Simulation summary

PBEsol+D3 predicts that the (0001) surface of corundum-type diindium trioxide (R-3c, rhombohedral) (7.2 Å slab) has a surface energy γ of 1.37 J m-2.

SevenNet-0 (machine-learned potential) gives the neutral O interstitial in Cu3Au-type Cu3Pt (supercell of 32 atoms, under copper-rich conditions) an E_form of -0.07 eV.

PET-MAD-S 1.6+D3(BJ) (machine-learned potential) predicts that lonsdaleite (carbon) has a V/N of 5.6 Å³/atom. In experiments on C (P63/mmc), the volume is 5.56 Å³/atom (diffraction).

GGA-PBEsol gives a neutral missing S atom (site 2 of 2) in ordered CdS0.4Se0.2Te0.4 (Cm, monoclinic) (30-atom cell, μi = μi(pure element)) an E_form of 2.56 eV.

RPBE predicts that the (10-10) surface of AlIn2Ga3As6 (P31m, trigonal) (12.3 Å slab) has an electron affinity χ of 3.49 eV.

AM05 predicts that a Cd substitutional (site 2 of 2) in 4H-metallic silver (on 1 of 36 sublattice sites) (remark: doubtful) has an electronic DOS in a window of about ±0.4 eV centered on the Fermi energy of 0.243 states/eV per atom.

PBE+D4 predicts that Cs on the Ba site in Ba2Ag2PBi (P-6m2, hexagonal) (Cs doping level: 25%) has an electronic DOS in a window of about ±0.4 eV centered on the Fermi energy of 0.206 states/eV per atom.

GGA-PBE gives ordered BSi6.5Sn7.5 (P1, triclinic) (intermediate pair) (remark: doubtful) a computed widest band gap in the vicinity of the Fermi level of 0.301 eV.

r²SCAN gives Ag substituting for Cd in Cd2AsP3 (C2) (1 in 8) an energy of substitution of 1.17 eV.

PET-OMat-S (machine-learned potential) gives ordered Sn0.25Si0.75 (Cmcm, orthorhombic) a V/N of 23.7 Å³/atom.

rev-vdW-DF2 gives laitakarite (Bi4Se3) (R-3m, rhombohedral) an a of 4.305 Å and a cell length c of 40.14 Å. Experiment gives it a = 4.27, c = 40 Å (diffraction).

PET-OMAD-S+D3(BJ) (machine-learned potential) predicts that a sheet of Sn4SSe7 (Pm) (1 layer) has a ΔEf of -0.25 eV atom⁻¹.

MACE-MPA-0 (machine-learned potential) gives the (001) surface of Co (Fd-3m) (6.0 Å film) a surface energy γ of 2.40 J m-2. In the lab, Co (phase not stated) shows a mean surface energy of 2.282 J/m² (high temperature, printed temperature unit doubtful).

CHGNet 0.3.0+D3(BJ) (machine-learned potential) predicts that Rb2SnF6 (rubidium hexafluorostannate(IV)) (P-3m1, trigonal) has a V/N of 17.6 Å³/atom.

r²SCAN gives the (010) surface of HfZrO4 (Pmmn) (8.9 Å film) (remark: doubtful: it includes the strain energy of another functional's geometry) a surface energy γ of 1.68 J m-2.

PBE+D3(BJ) predicts that an atomically thin sheet of VSSe (P63mc, hexagonal) (1-layer slab) (remark: doubtful) has a valence band maximum below the vacuum level of 5.79 eV.

PBE+D3(BJ) gives the (0 0 1) surface of perovskite lanthanum lutetium oxide (11.6 Å slab) (remark: doubtful: it includes the strain energy of another functional's geometry) a surface energy γ of 1.52 J m-2.

HSE06@PBE gives monoclinic InGaO3 (C2/m) a computed band-gap energy of 3.36 eV. As measured, InGaO3 (C2/m) has a band gap of 3.3 eV (β-Ga2O3 type, approximate).

rVV10 predicts that a sheet of GeSb2SeTe3 (R3m) (1 layer) (remark: doubtful: it includes the strain energy of another functional's geometry) has a ΔEf of -0.04 eV atom⁻¹.

GGA-PBEsol predicts that LaYCuO4 (I4mm, tetragonal) has an electronic DOS in a window of about ±0.4 eV centered on the Fermi energy of 0.130 states/eV per atom.

GGA-PBE predicts that Ga2Al3As4Sb (R3m) has a V/N of 25.0 Å³/atom.

HSE06@PBE gives the (10-10) surface of GaN (gallium mononitride) (5.6 Å slab) an electron affinity χ of 3.63 eV. When it is measured, the electron affinity is 4.06 eV ((10-10) face, scanning tunnelling spectroscopy in vacuum).

PET-OMAD-S (machine-learned potential) predicts that Pd5AuAl9 (P31m, trigonal) (distant dopant pair) has an E_int of the pair (< 0 for attraction) of 0.055 eV.

GGA-PBE gives MgZn5O6 (Cm) a computed widest band gap in the vicinity of the Fermi level of 1.096 eV and a computed ε(lowest unoccupied) − ε(highest occupied) of 1.096 eV.